[HSE06] Sr2GeTe4 (space group Ama2, no. 40): theoretical maximum gap around the Fermi energy = 1.333 eV, theoretical gap between the highest occupied and lowest unoccupied levels = 1.333 eV
[r²SCAN] Au3Ag2In (space group Pmmn, no. 59): N(E) within ~0.4 eV of E_F = 0.265 states/eV per atom
[LDA] BaIrRhB2 (space group I-4m2, no. 119), neutral Ba interstitial (Ba(i)), supercell size: 25 atoms: N(E) within ~0.4 eV of E_F = 0.373 states/eV per atom
[r2SCAN+rVV10] pyrite-type FeTe2 (space group Pa-3), (001) surface, 9.3 Å film: theoretical energy gap = 0.60 eV; vs measured: bulk FeTe2 (Pnnm): band gap = 0.35 eV (electrical transport)
[HSE06] PbNbO3 (space group Pm-3m, no. 221), neutral O vacancy defect (Vac(O)), supercell size: 40 atoms: N(E) within ~0.4 eV of E_F = 0.190 states/eV per atom
[r²SCAN] ordered Sn0.2Ge0.6Si0.2 (space group P1, no. 1), neutral Ge vacancy defect (Vac(Ge)) (next to 4 Sn), supercell size: 30 atoms: N(E) within ~0.4 eV of E_F = 0.203 states/eV per atom
[r²SCAN] beta-CsBiS2, (001)-oriented surface, 7.2 Å thick film: E_surf = 0.23 J/m²
[LDA] MnCr3Pt12 (space group Im-3m, no. 229): polycrystalline shear wave velocity = 2.455 km/s, θ_D from elastic constants = 338.9 K
[r²SCAN] SrTiN2 (space group P4/nmm, no. 129), (100)-oriented surface, 9.6 Å thick film: E_surf = 1.38 J/m²
[PBEsol] SrAl2Te4 (space group I422): cell volume per atom = 31.9 Å³/atom
[PBEsol] La2ZnPtO6 (space group R-3, no. 148): electron effective mass = 1.45 m_e
[r²SCAN] CaGa2SiN4 (space group I-42m, no. 121), (100)-oriented surface, 4.9 Å thick film: ionization potential (IP) = 4.99 eV